Computed values

revPBE predicts that Pb$_{2}$SeTe in No. 156 has an average volume per atom of 42.5 A^3/atom.
DFT-PBEsol predicts that PbLi$_{3}$ in No. 225 (constrained to the Li$_{3}$Ge lattice) (remark: doubtful) has a mean nearest-neighbour distance of 2.667 angstrom and a ⟨d⟩ from the Pb site to its 8 NNs of 2.667 angstrom.
DFT-r2SCAN predicts that V$_{4}$Pb$_{3}$BaO$_{12}$ in No. 148 has a magnetic moment of 0.10 μ_B/atom.
AM05+SOC predicts that B2 RuSc has a D(E) averaged from about 0.2 eV below to about 0.2 eV above E$_{F}$ of 0.923 states/eV per atom and a ⟨v$_{F}$⟩ of 5.110 10⁵ m/s.
DFT-PBE predicts that magnesium metatitanate in No. 140 has a lowest zone-centre optic mode frequency (negative when imaginary) of -254.5 1/cm.
DFT-PBEsol predicts that GaInAu$_{4}$ in No. 5 has an average volume per atom of 18.2 A^3/atom.
PBE+U predicts that Ba2GdWO6 in I4/mmm has an a-axis lattice constant of 6.108 angstrom and a c-axis lattice parameter of 8.482 angstrom.
SevenNet-l3i5 (machine-learned potential) gives ZnGaAlO$_{4}$ in No. 160 an E$_{f}$ of -2.03 eV per atom.
PBE+D3(BJ) gives 2H-PbI2 in P-3m1 (-1.2% biaxial strain in the (0001) plane) a strain perpendicular to the (0001) plane of 1.182 %.
DFT-PBE gives zinc-blende SiGe in F-43m (-0.75% biaxial strain in the (001) plane) (remark: without LO-TO splitting) a highest Γ-point phonon frequency of 403 1/cm. Experimentally, Si0.5Ge0.5 (diamond-type random alloy, Fd-3m) has a highest zone-centre phonon of 490 cm⁻¹ (film, 300 K, Raman scattering).
MACE-MPA-0 (machine-learned potential) predicts that Hf4ZrC4O in R3m has a lowest zone-centre optic mode frequency (negative when imaginary) of 69.00 1/cm.
DFT (LDA) gives SnMgSe$_{2}$ in No. 99 (remark: without LO-TO splitting) a highest Γ-point phonon frequency of 285 1/cm.
DFT-r2SCAN predicts that Ti$_{2}$PbBaO$_{6}$ in No. 38 has an E$_{f}$ of -3.01 eV per atom.
GLLB-SC predicts that Al$_{3}$P$_{2}$As in No. 156 has a calculated band-gap energy of 2.35 eV.
DFT-HSE06 predicts that cubic barium titanium oxide has a calculated band-gap energy of 3.05 eV. Measurements on it find a band gap of 3.41 eV (thermal gap from high-temperature equilibrium conductivity (above 600 C), conductivity minimum vs PO2).
PET-OMat-S (machine-learned potential) gives MgSnO3 in R3c (at 5 GPa) an enthalpy with the R32 phase taken as zero of -13.76 meV/atom.